Calculated properties

crystal & space group & system & theory & remark & result & lab value \\
\hline
LiCo2GaO4 & C2/m & (010) surface, 4.2 Å film & PBEsol & - & surface formation energy 1.37 J m⁻² & - \\
ordered In$_{0.5}$GaAl$_{0.5}$S$_{3}$ & R3 & neutral sulfur-site vacancy (site 2 of 2), pure-element reservoirs, 30-atom supercell & rev-vdW-DF2 & doubtful: it includes the strain energy of another functional's geometry & defect formation enthalpy ΔH$_{f}$ 2.04 eV & - \\
ordered YSc$_{0.5}$In$_{0.5}$N$_{2}$ & Cm & barium atom occupying an yttrium lattice site (site 2 of 2), dopant: Ba, 12.5% & PBEsol & doubtful: the moment doesn't fit the electron count, so bands are partly filled on this k-mesh & theoretical width of the largest electronic gap close to E$_{F}$ 0.923 eV; theoretical E$_{gap}$ (HOMO-LUMO) 0.000 eV & - \\
In2Ga2S3Se & P3m1 & neutral Ga vacancy (site 1 of 2), under +1.5% of biaxial strain in the (0001) plane, 32-atom cell & vdW-DF-cx & - & theoretical width of the largest electronic gap close to E$_{F}$ 0.309 eV; theoretical E$_{gap}$ (HOMO-LUMO) 0.000 eV & - \\
skutterudite FeSb$_{3}$ & - & tin atom occupying an antimony lattice site, 1 out of 24 & PBEsol & - & unit-cell parameter a 9.049 angstrom; mean dopant-site bond length (CN = 2) 2.474 angstrom; relative change in volume per atom 0.221 % & - \\
C1 N2 Ta3 & P-6m2 & neutral nitrogen-site vacancy, calculated in a cell of 24 atoms & revPBE & - & DOS near E$_{F}$ (about ±0.4 eV) 0.358 states/eV per atom & - \\
Al1 Ga1 N1 P1 & I2$_{1}$2$_{1}$2$_{1}$ & - & PBE & - & highest Γ-point phonon frequency of the simulation cell 618.4 cm⁻¹; E$_{mix}$ (ref. GaAlP$_{2}$ and GaAlN$_{2}$, both P-4m2) 144.7 meV/atom; hole effective mass (harmonic mean over directions) 1.677 m_0 & - \\
C2 Co1 N2 S2 & C2/m & sheet, 2-layer & r2SCAN+rVV10 & - & theoretical band gap 0.15 eV & bulk C2 Co1 N2 S2 (C2/m): band gap = 3.2 eV (powder, diffuse reflectance) \\
Ga1 Ni2 Zn1(110) surface & P4/mmm & 4.0 Å slab & PBE & doubtful: it includes the strain energy of another functional's geometry & surface formation energy 1.18 J m⁻² & - \\
ordered Sn$_{0.5}$Ge$_{0.5}$Se$_{0.5}$Te$_{0.5}$ & Amm2 & - & PBEsol & - & formation energy per atom -0.24 eV per atom & - \\
Ba3 Hf1 O9 Ti2 & Cm & neutral barium-site vacancy (site 1 of 3), calculated in a cell of 30 atoms & PBEsol & doubtful & total magnetic moment per cell 0.404 μ_B; maximum spin magnetic moment on a single atom 0.059 μ_B & - \\
Ge1 O6 Si2 & C2 & neutral oxygen-site vacancy (site 2 of 3), calculated in a cell of 36 atoms & HSE06@PBE & - & theoretical width of the largest electronic gap close to E$_{F}$ 5.632 eV; theoretical E$_{gap}$ (HOMO-LUMO) 5.632 eV & - \\
ordered Mg$_{0.5}$Zn$_{0.5}$O & P3m1 & neutral oxygen-site vacancy (next to 4 Mg), calculated in a cell of 32 atoms & PBE & - & theoretical width of the largest electronic gap close to E$_{F}$ 0.668 eV; theoretical E$_{gap}$ (HOMO-LUMO) 0.668 eV & Mg0.5Zn0.5O (alloy): band gap = 4.5 eV (film) \\
Cu3 Sn1(0001) surface & P6$_{3}$/mmc & 8.5 Å slab & PBEsol & - & work function φ 4.54 eV & - \\
Ag1 Cl6 Li5 & C2/m & neutral silver interstitial, calculated in a cell of 24 atoms & LDA & - & largest host-atom relaxation distance 0.458 angstrom & - \\
Br1 K1 & R-3m & barium atom occupying a potassium lattice site, doped with 6.25% barium and biaxially strained by -2.4% in the (111) plane & HSE06 & - & theoretical width of the largest electronic gap close to E$_{F}$ 5.083 eV; theoretical E$_{gap}$ (HOMO-LUMO) 0.000 eV; total magnetic moment per cell 0.998 μ_B; maximum spin magnetic moment on a single atom 0.007 μ_B & undoped Br1 K1 (rock-salt, Fm-3m): band gap = 7.5 eV (approximate) \\
Mo2AsP & Pmc21 & - & PBE & - & formation energy per atom -0.39 eV per atom & - \\
bcc Fe(001) surface & - & 9.9 Å slab & LDA & - & magnetization M 2.50 μB/atom & - \\
Ba1 F6 Ge1 & R-3m & +1.6% biaxial strain in the (0001) plane & PBE & - & unit-cell parameter a 7.617 angstrom; unit cell dimension c 7.164 angstrom & unstrained Ba1 F6 Ge1 (BaSiF6 type, R-3m): a = 7.3, c = 7.11 Å \\
As2 Hg1 Na1 Sb2 Sc3 & Cmm2 & - & PBE & - & G$_{H}$ 11.73 GPa; E$_{VRH}$ 32.12 GPa; highest Γ-point phonon frequency of the simulation cell 272.9 cm⁻¹; E$_{mix}$ (ref. NaSc$_{3}$HgSb$_{4}$ and NaSc$_{3}$HgAs$_{4}$, both P-43m) 1.254 meV/atom & - \\
ordered Sn$_{0.5}$Ge$_{0.5}$O$_{2}$(001) surface & I4$_{1}$/a & 8.0 Å slab & PBE & - & electron affinity χ 6.41 eV & - \\
Cd4MnTe5 & I-4 & neutral Cd-on-Te antisite (next to 4 Cd), 30-atom cell & HSE06 & doubtful: the step to a band edge, which was taken from another method's bands, may not hold here & theoretical width of the largest electronic gap close to E$_{F}$ 0.865 eV; theoretical E$_{gap}$ (HOMO-LUMO) 0.409 eV & undoped Cd0.8Mn0.2Te (alloy, F-43m): band gap = 1.9 eV (0 K, band-edge photoluminescence) \\
Sn2Ge4Se3Te3 & Cm & (010) surface, 12.5 Å film & HSE06@PBE & - & ionization energy 4.71 eV & - \\
As1 Ga2 N1(11-20) surface & P3m1 & 5.4 Å slab & PET-OMat-S (machine-learned potential) & - & surface formation energy 0.28 J m⁻² & - \\
O1 Ti1 & - & (10-11) film, thickness ≈ 7 Å, Se substituted for the outermost O & PBEsol & - & DOS near E$_{F}$ (about ±0.2 eV) 0.702 states/eV per atom & - \\
ordered GaTe$_{0.5}$Se$_{0.5}$ & P3m1 & - & PBE+D3 & - & formation energy per atom -0.46 eV per atom & - \\
Sc4InGa2AlN8 & Cm & - & PET-MAD-S 1.6+D3(BJ) (machine-learned potential) & - & G$_{H}$ 132.1 GPa; E$_{VRH}$ 328.3 GPa; highest Γ-point phonon frequency of the simulation cell 726.4 cm⁻¹; E$_{mix}$ (ref. Sc$_{4}$In$_{3}$AlN$_{8}$ and Sc$_{4}$Ga$_{3}$AlN$_{8}$, both Cm) 6.437 meV/atom; Voigt-Reuss-Hill Poisson ratio ν$_{VRH}$ 0.243; speed of sound (longitudinal, polycrystalline) 8.273 km/s & - \\
Ge1 Li2 S4 Sr1 & I-42m & - & PBEsol & - & elastic stiffness coefficient c$_{44}$ 25.03 GPa; Voigt-Reuss-Hill Poisson ratio ν$_{VRH}$ 0.267; speed of sound (longitudinal, polycrystalline) 5.036 km/s; transverse wave speed c$_{T}$ in a polycrystalline solid 2.839 km/s; Debye characteristic temperature from elastic data 344.1 K & - \\
H1 Si3 & - & sheet, Br substituted for the outermost H atoms & HSE06@PBE & - & ionization energy 5.47 eV & - \\
InGa3As2Sb2 & R3m & - & PBE & - & DOS near E$_{F}$ (about ±0.4 eV) 0.051 states/eV per atom & - \\
Co1 Ni1 Si2(010) surface & Pmc2$_{1}$ & 5.7 Å slab & rev-vdW-DF2 & - & theoretical band gap 0.00 eV & - \\
Mn1 P2 V1(100) surface & Pmn2$_{1}$ & 9.2 Å slab & PET-OMat-S (machine-learned potential) & - & surface formation energy 1.86 J m⁻² & - \\